Computed values

MACE-MPA-0 (machine-learned potential) predicts that La2EuCaMg2 (space group I4/mmm) has a bulk modulus of 25 GPa.

r2SCAN+SOC gives monoclinic Na₂AcYS₄ (space group P2/m) (external pressure of 1.5 GPa) a computed band gap of 2.7 eV.

optB88-vdW predicts that rhombohedral H₃SBr (space group R3m) (-1.5% uniaxial strain parallel to [11̄00]) has an energy relative to the unstrained cell of 0.248 meV/atom and a uniaxial stress, positive in tension of -0.333 GPa.

r2SCAN meta-GGA predicts that cubic perovskite barium metatitanate has a highest zone-centre vibration of the computed cell of 749.1 cm⁻¹.

HSE06 hybrid DFT predicts that monoclinic Nb₄AsP₃ (space group C2) ((001) plane strained biaxially by +0.75%) has a volume of 16 Å³ per atom.

DFT (PBEsol) gives Al5P3As2 (space group I-4m2) a lowest optical phonon at the zone centre (negative if imaginary) of 75.95 cm⁻¹, a mean electronic relative permittivity of 8.766, a mean lattice thermal conductivity at 300 K of 39.15 W/(m K), a lattice thermal conductivity across the c axis at 300 K of 45.87 W/(m K), a mean lattice thermal conductivity at 300 K with a single isotope of each element of 39.15 W/(m K) and a long-wavelength refractive index (mean over directions) of 2.961.

PET-OMat-S (machine-learned potential) gives hexagonal SrCu₂Ga₃ (space group P6/mmm) a lowest optical phonon at the zone centre (negative if imaginary) of 69.28 cm⁻¹.

HSE06 hybrid DFT gives orthorhombic MgCd₃Te₄ (space group Pmm2) a lowest optical phonon at the zone centre (negative if imaginary) of 35.21 cm⁻¹.

PET-MAD-S 1.6 (machine-learned potential) predicts that tetragonal Rb₂MgI₄ (space group I4/mmm) (remark: without LO-TO splitting) has a highest zone-center phonon frequency of 174 cm⁻¹.

DFT (PBEsol) gives hexagonal osmium diboride a volume of 9 Å³ per atom. Experimentally, OsB2 (Pmmn) has a volume of 9.14 Å³/atom (diffraction).

HSE06 hybrid DFT gives Sr2PdPt (space group R3m) a bulk modulus of 25 GPa.

DFT-LDA gives monoclinic Ge₄S₂SeTe (space group Cm) a volume of 21 Å³ per atom.

rVV10 gives Bi4SOSe2Cl4 (space group Cm) (remark: doubtful: the cell and its end members may not have kept one structure) an energy of mixing from Bi2SSeCl2 and Bi2OSeCl2 in the P3m1 structure of 9.079 meV/atom.

r2SCAN meta-GGA predicts that monoclinic InAu₂Sb (space group Pm) (+1.5% uniaxial strain parallel to [010]) (remark: without LO-TO splitting) has a highest zone-center phonon frequency of 141 cm⁻¹.

DFT (PBEsol) predicts that orthorhombic Ga₂AlPBi₂ (space group Imm2) (remark: without LO-TO splitting) has a highest zone-center phonon frequency of 356 cm⁻¹.

GAM gives tetragonal Ti₂Ir (space group I4/mcm) (fixed Zr₂Ir cell) a density of states within about 0.2 eV of the Fermi level of 2.111 states/eV per atom.

HISS gives tetragonal SrCuSeF (space group P4/nmm) (+2% uniaxial strain parallel to [110]) a computed smallest direct gap of 2.922 eV, an energy relative to the unstrained cell of 1.436 meV/atom and a uniaxial stress, positive in tension of 1.241 GPa. When SrCuSeF (P4/nmm) is measured, the band gap is 2.8 eV (film, UV-vis-NIR optical transmission).

r2SCAN meta-GGA predicts that trigonal ZrTiN₂ (space group P3̄m1) has a formation energy of -1.8 eV per atom.

DFT-LDA gives TiP-type molybdenum monocarbide a density of states within about 0.2 eV of the Fermi level of 0.351 states/eV per atom.

r2SCAN meta-GGA gives tetragonal ZrTaW₂Ge₂ (space group P4mm) a density of 12.80 g/cm³, a mean distance to the nearest neighbour of 2.691 Å, a lattice constant a of 3.769 Å, a lattice constant c of 7.173 Å and a mean distance from the W site to its 8 nearest neighbours of 2.690 Å.

PET-MAD-S 1.6 (machine-learned potential) predicts that tetragonal CaMgAu₂ (space group P4/mmm) (under +2.4% shear between [100] and [001]) has an energy relative to the unstrained cell of 1.160 meV/atom and a shear stress of 0.754 GPa.

r2SCAN meta-GGA predicts that half-Heusler TiPtGe (remark: without LO-TO splitting) has a highest zone-center phonon frequency of 248 cm⁻¹.

r2SCAN meta-GGA predicts that triclinic Cs₃RbTlBr₅ (space group P1) (remark: doubtful) has a hole mass (harmonic mean over directions) of 1.866 m_e.

optB88-vdW predicts that tetragonal Ba₂RuAgC (space group P4/mmm) (remark: doubtful) has a density of states within about 0.2 eV of the Fermi level of 0.597 states/eV per atom.

PBEsol+DMFT gives B2 ruthenium monoaluminide (space group Pm3̄m) a largest lasting moment of a d shell in the paramagnet of 0.129 μB, a largest instantaneous moment of a d shell of 1.407 μB and a mass enhancement of the quasiparticles of 1.205.

HSE06 hybrid DFT predicts that rhombohedral SrCu₂Al (space group R3̄m) has a lowest optical phonon at the zone centre (negative if imaginary) of 73.00 cm⁻¹.

HSE06 hybrid DFT predicts that trigonal Mg₂Hg₂Se₃Te (space group P3m1) has a volume of 30 Å³ per atom.

AM05 predicts that tetragonal SrRu₂BGe₂ (space group P4/mmm) has a formation energy of -0.4 eV per atom.

r2SCAN meta-GGA gives rhombohedral SrCaBr₂ (space group R3̄m) a lowest optical phonon at the zone centre (negative if imaginary) of 40.03 cm⁻¹.

r2SCAN+D4 predicts that tetragonal MgCdAt₄ (space group I4₁/a) has a formation energy of -1.0 eV per atom.

r2SCAN meta-GGA gives cubic CuPd₂Sn (space group Fm3̄m) a volume of 15 Å³ per atom.

HSE06 hybrid DFT predicts that tetragonal La₂BiO₂ (space group I4/mmm) has a density of states within about 0.4 eV of the Fermi level of 0.133 states/eV per atom.